DFT results

[revPBE+D3] B20 CoSi (P213): net magnetic moment μ = 0.00 μB per atom
[rVV10] Heusler Ni2SnV (remark: in its own antiferromagnetic order): net magnetic moment μ = 0.00 μB per atom
[AM05] cubic OV (remark: in its own antiferromagnetic order): net magnetic moment μ = 0.00 μB per atom
[HSE06+D3] GaNb4S8 (F-43m): net magnetic moment μ = 0.00 μB per atom
[r²SCAN+U] A-type Ce2O3 (remark: in its own antiferromagnetic order): net magnetic moment μ = 0.00 μB per atom
[vdW-DF-cx] CuSiO3·H2O (R-3) (remark: in its own antiferromagnetic order): net magnetic moment μ = 0.00 μB per atom
[SCAN] hexagonal BPt2 (P63/mmc): net magnetic moment μ = 0.00 μB per atom
[B3LYP] scheelite-type F4GdLi (remark: in its own antiferromagnetic order): net magnetic moment μ = 0.00 μB per atom
[optB86b-vdW] L12 CrPt3: net magnetic moment μ = 0.68 μB per atom; vs expt.: saturation moment per atom 0.545 μB (Cu3Au type, 0 K, ordered state)
[r²SCANh] olivine LiNiO4P (remark: in its own antiferromagnetic order): net magnetic moment μ = 0.00 μB per atom
[PBE+D3] orthorhombic GdS3Sc (Pnma) (remark: in its own antiferromagnetic order): net magnetic moment μ = 0.00 μB per atom
[r²SCAN+D4] orthorhombic GdPt (Pnma): net magnetic moment μ = 3.65 μB per atom; vs expt.: saturation moment per atom 3.35 μB (polycrystal, 4.2 K, spontaneous magnetization)
[DFT (r2SCAN)] cubic Ga4Mn (Im-3m) (remark: in its own antiferromagnetic order): net magnetic moment μ = 0.00 μB per atom